DFT results

SiC (P63/mmc), +2% uniaxial strain along [11-20], other dimensions held by DFT-PBE (remark: without LO-TO splitting) => highest phonon wavenumber at q = 0 (without LO–TO splitting) 757 1/cm; vs expt.: unstrained SiC (3C (zinc blende), F-43m): highest zone-centre phonon 797.5 cm⁻¹ (292 K, FTIR reflectance)
MgMn3V4O12 (Im-3) by MACE-MPA-0 (machine-learned potential) (remark: without LO-TO splitting) => highest phonon wavenumber at q = 0 (without LO–TO splitting) 466 1/cm
CuO, 2D form by DFT-PBEsol => nearest-neighbor distance averaged over all atoms 1.932 Å, geometric thickness (center to center of the outermost atoms) 2.769 Å, a-axis lattice constant 2.732 Å, average Cu-site bond length (3 nearest neighbors) 1.932 Å
triclinic Be₄I₅Br₃ (P1, No. 1), under biaxial strain of -1.5% in the (001) plane by HSE06@PBE => computed minimum direct band gap 5.311 eV
rhombohedral SnSi₆C₇ (R3m, No. 160) by DFT-PBE => atomic volume 11.3 A^3/atom
trigonal Al₃NPAs (P3m1, No. 156) by DFT-r2SCAN => atomic volume 17.6 A^3/atom
monoclinic PtPdSi₂ (Cc, No. 9) by DFT (LDA) (remark: doubtful: it includes the strain energy of another functional's geometry) => energy difference ΔE with respect to the P21/m ordered configuration 2.667 meV per atom
rhombohedral TiMoN₂ (R-3m, No. 166) by DFT-PBE => theoretical density 7.251 g/cc, nearest-neighbor distance averaged over all atoms 2.122 Å, a-axis lattice constant 3.007 Å, lattice parameter c 15.07 Å, average Ti-site bond length (6 nearest neighbors) 2.100 Å
3R-WS2 (R3m) by GW (G0W0 from PBE) => computed electronic band gap 1.49 eV; vs expt.: optical gap 2.07 eV (3R)
PbHgTe2 (R3m), +3.6% biaxial strain in the (0001) plane by r2SCAN+D3(BJ) => me* 0.25 mₑ
HgMg2SeTe2 (I-4m2) by DFT-PBE => directionally averaged hole effective mass (harmonic mean) 0.237 mₑ, Voigt–Reuss–Hill shear modulus 13.68 GPa, Young's modulus (Voigt–Reuss–Hill average) 36.55 GPa, C11 61.08 GPa, C12 22.51 GPa
Ba4HfO6 (R-3c), +1% uniaxial strain along [0001] by SevenNet-l3i5 (machine-learned potential) => atomic volume 19.0 A^3/atom
Cd2ZnS2Se (P3m1), +6.75% shear strain between [0001] and [1-100] by HSE06@PBE => computed electronic band gap 1.41 eV
monoclinic Zr₃SiO₈ (P2/m, No. 10), in the unit cell of Sn₃SiO₈ by PBE0@PBE => computed minimum direct band gap 5.510 eV
rhombohedral MgZnSe₂ (R-3m, No. 166), -1% uniaxial strain parallel to [0001] by PET-OMat-S (machine-learned potential) => atomic volume 20.1 A^3/atom
trigonal InCu₂ (P-3m1, No. 164), in the unit cell of AgCu₂ by DFT-PBEsol => D(E) averaged from about 0.2 eV below to about 0.2 eV above EF 0.295 states/eV per atom
rhombohedral PbNb₂O₆ (R3, No. 146), under biaxial strain of +0.5% in the (0001) plane by PBE0@PBE => computed electronic band gap 5.17 eV
monoclinic ZrTa₄C₅ (C2/m, No. 12), under biaxial strain of +1.6% in the (001) plane by DFT-r2SCAN => a-axis lattice constant 10.74 Å, b lattice parameter 3.236 Å, lattice parameter c 7.777 Å, theoretical density 12.40 g/cc, nearest-neighbor distance averaged over all atoms 2.231 Å, minimum first-shell distance around Zr 2.293 Å
hexagonal BaZrS₃ (P6₃/mmc, No. 194) by DFT-PBE => formation energy from the elements -1.79 eV/atom
trigonal Nb₄CN₃ (P3m1, No. 156) by WC => D(E) averaged from about 0.2 eV below to about 0.2 eV above EF 0.401 states/eV per atom
ZrMn₂ Laves phase, uniaxial ε_[11-20] = +1.5%, ε⊥ = 0 by DFT-PBEsol => nearest-neighbor distance averaged over all atoms 2.559 Å, minimum first-shell distance around Mn 2.395 Å, longest Mn bond length in the first coordination shell 2.506 Å
tetragonal Na₂SrSiS₄ (P-42₁m, No. 113) by DFT-r2SCAN => formation energy from the elements -1.41 eV/atom
orthorhombic HfMoTiN₃ (Imm2, No. 44) by DFT-PBEsol => D(E) averaged from about 0.2 eV below to about 0.2 eV above EF 0.399 states/eV per atom
orthorhombic Ni₈GeSi₃ (Imm2, No. 44) by MACE-MPA-0 (machine-learned potential) => atomic volume 11.2 A^3/atom
MoSSe (P-6m2) by GFN1-xTB (tight binding) (remark: doubtful: it relaxed to a cell whose proportions differ from the given one's by over 8%) => computed minimum direct band gap 0.577 eV
rhombohedral SrIn₂TiO₆ (R32, No. 155) by BLYP (remark: doubtful) => directionally averaged hole effective mass (harmonic mean) 2.241 mₑ
monoclinic Y₂Sc₂AlN₅ (Cm, No. 8), -1.2% uniaxial strain parallel to [100] by PET-MAD-S 1.6+D3(BJ) (machine-learned potential) => atomic volume 12.1 A^3/atom
Hf2ZrTiS8 (P-42m), at 2.5 GPa by MACE-MPA-0 (machine-learned potential) => atomic volume 19.7 A^3/atom
trigonal Ga₄Se₃S (P3m1, No. 156) by PBE+D3(BJ) => atomic volume 23.8 A^3/atom
tetragonal Sr₂AlNbO₆ (P4/mmm, No. 123), under biaxial strain of -2% in the (100) plane by PW91 => computed electronic band gap 0.49 eV
schuetteite (Hg₃SO₆) (P3₁21, No. 152), under biaxial strain of +2.4% in the (0001) plane by r2SCAN+D3(BJ) => a-axis lattice constant 7.268 Å, lattice parameter c 9.713 Å, theoretical density 8.183 g/cc, nearest-neighbor distance averaged over all atoms 1.808 Å, minimum first-shell distance around O 1.475 Å, longest O bond length in the first coordination shell 2.176 Å; vs expt.: unstrained Hg3SO6 (schuetteite, P3121): density 8.18 g/cm³; unstrained Hg3SO6 (schuetteite, P3121): a = 7.044, c = 10 Å
stannite Cu₂ZnSnSe₄, under biaxial strain of +1.6% in the (001) plane by DFT-PBEsol => atomic volume 23.0 A^3/atom; vs expt.: unstrained Cu2ZnSnSe4 (I-42m): volume 22.93 Å³/atom (diffraction)